Ag3B2 (silver boride) (P4/mmm)
functional: r²SCAN
mean atomic volume: 13.9 Å³ per atom

Fe3CrO6 (iron chromium oxide) (Cm)
functional: HSE
remark: the magnetic order is undecided
net spin moment: 0.00 μB/atom

YRhO3 (yttrium rhodium oxide) (Pnma)
functional: r²SCAN+rVV10
compression modulus: 211 GPa

Ta3Al3Bi4 (P6/mmm)
functional: r²SCAN+rVV10
density: 9.58 g/cc
E_coh per atom: 4.37 eV per atom
Fermi-level density of states: 0.28 per eV per atom

trirutile O6Ta2V
functional: r²SCAN+U
density: 8.09 g/cc
energy relative to competing phases: -60 meV atom⁻¹

ScBP2 (I-42d), (110) surface
functional: r²SCAN
WF: 4.05 eV

sodium antimonate (NaSbO3) (Cmcm)
functional: a fit to the RPA's screening (on r²SCAN's bands)
inverse range of the dielectric screening: 1.41 Å⁻¹

intermetallic V2NiCu (P2_1/m)
functional: r²SCAN
mean atomic volume: 12.1 Å³ per atom

vanadium pentoxide (V2O5) (P2_1/m), spin-paired calculation
functional: r²SCAN+rVV10
mean atomic volume: 12.2 Å³ per atom
measured: V2O5 (Pmmn): volume = 12.65 Å³/atom (diffraction)

O6SbZr2 (Cc)
functional: r²SCAN
net spin moment: 0.00 μB/atom

FeGeO3(OH) (Cc)
functional: HSE
calculated smallest valence-to-conduction band separation at the same k-point: 3.60 eV
calculated E_gap with SO coupling: 3.52 eV

silver selenide (Ag2Se) (P-3m1)
functional: r²SCAN+D4
calculated band-gap energy: 0.00 eV
measured: Ag2Se (orthorhombic, P212121): band gap = 0.15 eV

Co8Si (I4/mmm), (110) surface
functional: r²SCAN
surface energy γ: 2.15 J m-2

ThFe4Si (thorium iron silicide) (P3m1)
functional: r²SCAN
density: 8.70 g/cc
energy relative to competing phases: 114 meV atom⁻¹
E_coh per atom: 5.02 eV per atom
Fermi-level density of states: 0.77 per eV per atom

dihafnium silicide (Hf2Si) (I4/mcm)
functional: r²SCAN
density: 11.50 g/cc
E_coh per atom: 6.59 eV per atom
Fermi-level density of states: 0.384 per eV per atom
measured: density = 11.7 g/cm³ (tetragonal, calculated from lattice constants)

H2Li2P2Zn3 (I-42d)
functional: r²SCAN
density: 3.56 g/cc
energy relative to competing phases: 132 meV atom⁻¹
E_coh per atom: 2.42 eV per atom